Calculations on Al1 As1 Ga1 N1 (P3m1) with PET-OMAD-S (machine-learned potential) yield a volume of 17 Å³/atom. With MACE-MPA-0 (machine-learned potential), we obtain for Ba1 Cl1 O2 Sb1 (Cmcm) a volume of 22 Å³/atom. Experiment gives it a volume of 20.63 Å³/atom (diffraction). With PBE+D3(BJ), we obtain for Bi3 Br4 S4 Sb1 (Pm) a ΔE_f of -0.7 eV atom⁻¹. Calculations on Ti4C3N (Pm-3m) with GGA-PBE yield an electronic density of states near the Fermi level (within about 0.4 eV) of 0.246 states/eV per atom. Calculations on a (101) thin film of PtS (platinum(II) sulfide) (around 9 angstroms thick, outermost sulfur swapped out for tellurium) with SCAN yield an electron work function of 4.8 eV. With GGA-PBE, we obtain for the (001) surface of α-PbO2-type SnO2 (Pbcn) (7.9 Å film) a VBM depth below vacuum of 7.2 eV. Experimentally, SnO2 (P42/mnm) has an ionisation energy of 7.9 eV. Calculations on C3 Nb2 Ta1 (I4/mmm) with r²SCAN (remark: doubtful: it includes the strain energy of another functional's geometry) yield a ΔE_f of -0.7 eV atom⁻¹. Calculations on Se3 Te1 W2 (Pmn21) with PBE+D3(BJ) yield a shear modulus (VRH average) of 43.87 GPa and a VRH Young's modulus of 103.8 GPa. With vdW-DF-cx, we obtain for Ir2 Ni1 Si6 (I4/mmm) a theoretical energy band gap of 0.0 eV. With GGA-PBE, we obtain for ZnSe (zinc selenide) a volume of 23 Å³/atom. As measured, ZnSe (F-43m) has a volume of 22.55 Å³/atom (diffraction). With GGA-PBE, we obtain for F_O (next to 1 Ge and 2 Ti) in Ge1 Hf1 O8 Ti2 (P2/m) (1 of 16 replaced) (remark: doubtful: the moment doesn't fit the electron count, so bands are partly filled on this k-mesh) a total spin magnetic moment of the cell of 0.784 Bohr magnetons and a largest atomic spin magnetic moment of 0.210 Bohr magnetons. With PET-MAD-S 1.6+D3(BJ) (machine-learned potential), we obtain for Hf1 S6 Ti1 Zr1 (R3) (remark: without LO-TO splitting) an ω_max(Γ) of 344 1/cm. Calculations on a vanadium-on-Nb substitution in Nb2 P3 Ta1 (P-6m2) (1 of 8 replaced) with r²SCAN (remark: doubtful: it includes the strain energy of another functional's geometry) yield a substitution energy E_sub of 0.8 eV. Calculations on Mn substituting for Fe in FeNiCu (P3m1) (1 in 9) with GGA-PBEsol yield an electronic density of states near the Fermi level (within about 0.4 eV) of 0.898 states/eV per atom, a degree of spin polarisation around E_F of -33.42 %, a total spin magnetic moment of the cell of 26.87 Bohr magnetons and a largest atomic spin magnetic moment of 2.409 Bohr magnetons. With HSE03, we obtain for the (100) surface plane of YNbO4 (yttrium niobate) (P21) (5.1 Å slab) a VBM depth below vacuum of 7.7 eV. Calculations on Ag5 Na3 Se4 (P-43m) with GGA-PBE yield a volume of 23 Å³/atom. Calculations on the (110) surface of InTe (C2/m) (8.3 Å film) with GGA-PBE (remark: doubtful: it includes the strain energy of another functional's geometry) yield an E_surf of 0.1 J m-2. Calculations on the (010) surface of TiTaNbC3 (Imm2) (6.6 Å film) with GGA-PBEsol yield an average nearest-neighbor distance of 2.131 Å, a film thickness t from the outermost nuclear positions of 4.495 Å and a smallest interatomic separation of 2.062 Å. Calculations on BiSi2NbO8 (I-4m2) with r²SCAN yield a harmonic mean of the directional hole effective masses of 0.578 m_0. With r²SCAN, we obtain for C_i (q = 0) in Ba3 Ca1 (P63/mmc) (calculated in a cell of 24 atoms) a largest atomic shift in the host crystal of 0.533 Å. With GGA-PBEsol, we obtain for a neutral Ga vacancy (6-fold site) in GaAlO3 (R3) (40-atom cell, from the pure elements) an E_f of 9.6 eV. With GGA-PBE, we obtain for the (10-10) surface plane of hcp nickel (4.3 Å slab) an electron work function of 5.0 eV. When Ni (Fm-3m) is measured, the work function is 5.15 eV (clean metal electrode). Calculations on the (110) surface plane of chalcopyrite copper gallium diselenide (6.0 Å slab) with GGA-PBE yield an E_vac − E_CBM of 4.6 eV. In experiments on CuGaSe2 (I-42d), the electron affinity is 4 eV. With PBE0, we obtain for V_As (q = 0) in AlAs (aluminum arsenide) (I-4m2) (biaxially strained by +1.5% in the (001) plane, cell of 32 atoms) a theoretical largest gap near E_F of 1.673 eV and a theoretical E_LUMO − E_HOMO of 0.000 eV. Experiment gives undoped AlAs (cubic, F-43m) a band gap of 2.16 eV (indirect). With rev-vdW-DF2, we obtain for Pb1 Se3 Zr1 (Cm) a theoretical energy band gap of 0.0 eV. Calculations on the (10-10) surface of Hf2ZrC3 (P-3m1) (11.3 Å film) with optB88-vdW yield an electronic density of states near the Fermi level (within about 0.2 eV) of 0.481 states/eV per atom. Calculations on an atomically thin sheet of Br4 Pb1 Sn1 (C2/m) (2 monolayers) with PBE0@PBE yield an E_vac − E_CBM of 3.7 eV. Calculations on the (010) surface plane of Co1 P1 Re1 (Pnma) (5.6 Å slab) with GGA-PBEsol yield an average nearest-neighbor distance of 2.248 Å, a film thickness t from the outermost nuclear positions of 3.927 Å and a smallest interatomic separation of 2.185 Å. Calculations on V_K (q = 0) in Cs1 K1 O2 Tl2 (P-1) (calculated in a cell of 36 atoms) with r²SCAN yield an average outward relaxation of the first-neighbor shell around the defect of 0.250 Å and a largest atomic shift in the host crystal of 0.286 Å. With r²SCAN, we obtain for Ga1 In2 N4 Sc1 (Cmmm) (remark: doubtful: it includes the strain energy of another functional's geometry) a ΔE_f of -0.5 eV atom⁻¹. Calculations on V_W (q = 0) (site 1 of 2) in Mo1 N2 W1 (P3m1) (32-site supercell, all Δμ = 0 relative to the elemental phases) with PET-MAD-S 1.6 (machine-learned potential) yield an E_f of -0.5 eV. With GGA-PBEsol, we obtain for the (001) surface plane of Pd (palladium) (11.6 Å slab) an electronic density of states near the Fermi level (within about 0.2 eV) of 2.135 states/eV per atom.